Simulation summary

formula, symmetry, system, functional, remark, result, observed
Fe4Co3, R3, -, DFT (PBEsol), doubtful: it includes the strain energy of another functional's geometry, E_f 0.09 eV atom⁻¹, -
PdPt, P4/mmm, at the lattice parameters of NiPt, SevenNet-0 (machine-learned potential), -, C44 227.4 GPa; ν (Hill average) 0.410; longitudinal wave speed cL in a polycrystal 5.677 km s⁻¹; transverse sound velocity vt of the polycrystalline aggregate 2.214 km s⁻¹; elastic-constant Debye temperature TD 314.7 K, -
berlinite-type gallium phosphate, -, -, MACE-MPA-0 (machine-learned potential), -, average volume per atom 13.8 A^3/atom, "volume = 12.60 Å³/atom (173 K, diffraction)"
RuNiAl2, P4mm, -, SevenNet-l3i5 (machine-learned potential), -, average volume per atom 12.9 A^3/atom, -
Cu2InAlO4, C2/m, -1% [100] uniaxial strain, DFT (PBEsol), doubtful, directional harmonic mean hole mass ⟨1/mh*⟩⁻¹ 2.777 mₑ; uniaxial stress (tension positive) -3.165 GPa, -
tungsten sulfoselenide (WSeS), P-6m2, -, HSE06@PBE, -, computed band gap 0.98 eV, "WSeS (P3m1): optical gap = 1.84 eV (film, 1 layer, photoluminescence band centre)"
Sn3GeO8, P2, -1% [010] uniaxial strain, DFT (PBEsol), -, energy relative to the unstrained structure 0.776 meV/atom; uniaxial stress (tension positive) -1.986 GPa, -
PbCaF4, R-3m, -, DFT-LDA, -, computed band gap 4.54 eV, -
Ge5Si, P2/m, -, GFN1-xTB (tight binding), -, Voigt–Reuss–Hill shear modulus 34.51 GPa; Young's modulus E in the Hill approximation 89.03 GPa; ν (Hill average) 0.290; calculated Vickers hardness (empirical relation) 5.211 GPa; longitudinal wave speed cL in a polycrystal 5.079 km s⁻¹; transverse sound velocity vt of the polycrystalline aggregate 2.763 km s⁻¹, -
InCuF2Cl2, P4mm, -, HSEsol, -, computed band gap 0.00 eV, -
GeSi3O8, P321, P321 order with 12% unlike pairs, MACE-MPA-0 (machine-learned potential), -, E_f -2.67 eV atom⁻¹, -
BaMg2P2, P-3m1, "+2.25% (0001) biaxial strain, out-of-plane dimension fixed", DFT (PBEsol), -, average distance from each atom to its closest neighbor 2.761 angstrom; minimum first-shell distance around Ba 3.283 angstrom; largest Ba–ligand distance in the first coordination shell 3.283 angstrom, -
CoIrNi2Si4, Pm, -, GFN1-xTB (tight binding), doubtful: it relaxed to a cell whose proportions differ from the given one's by over 8%, lowest Γ-point phonon frequency excluding acoustic modes (imaginary reported as negative) 88.99 cm⁻¹, -
Pb4SSeTe2, C2/m, -1.5% [100] uniaxial strain, DFT-LDA, doubtful: the gap is so narrow that the bands may be inverted, directional harmonic mean hole mass ⟨1/mh*⟩⁻¹ 0.093 mₑ, -
CoIn2TiO6, P-6m2, -, PET-OMat-S (machine-learned potential), -, lowest Γ-point phonon frequency excluding acoustic modes (imaginary reported as negative) 68.63 cm⁻¹, -
ZrNiSi2, Pmn21, -, PBE+rVV10L, -, DOS within ~0.2 eV of EF 0.292 states/eV per atom, -
ZrTiN, Cmmm, +1% [010] uniaxial strain, DFT (PBE), -, lattice constant a 7.014 angstrom; length of lattice vector b 7.749 angstrom; lattice constant c 3.167 angstrom; ρ_calc 5.907 g/cm3; average distance from each atom to its closest neighbor 2.159 angstrom; minimum first-shell distance around N 2.107 angstrom, -
Sr2TiNbO6, P4/mmm, applied [110]–[001] shear of +1.5%, DFT (PBEsol), -, DOS within ~0.2 eV of EF 0.189 states/eV per atom; energy relative to the unstrained structure 0.753 meV/atom; τ 1.294 GPa, -
Pb2TiSnO6, P4mm, -, rVV10, -, computed band gap 1.14 eV, -
SrMg2N2, P4mm, -1.5% [100] uniaxial strain, DFT (PBEsol), without LO-TO splitting, top zone-centre optical mode 638 cm⁻¹, -
EuCa2InN3, Cmcm, -, PBE+U, -, E_f -0.71 eV atom⁻¹, -
Ru2NbVN4, Cm, -, rev-vdW-DF2, -, DOS within ~0.2 eV of EF 0.523 states/eV per atom, -
Mg2Zn3O5, Imm2, (010) plane strained biaxially by -1.5%, r2SCAN meta-GGA, -, lattice constant a 3.180 angstrom; length of lattice vector b 16.32 angstrom; lattice constant c 4.489 angstrom; ρ_calc 4.630 g/cm3; average distance from each atom to its closest neighbor 1.957 angstrom; minimum first-shell distance around Mg 1.947 angstrom, -
bromine trifluoride (BrF3), Cmc21, +1% [001] uniaxial strain, r2SCAN+D3(BJ), doubtful, average volume per atom 15.1 A^3/atom, unstrained BrF3 (Cmc21): volume = 16.07 Å³/atom (diffraction)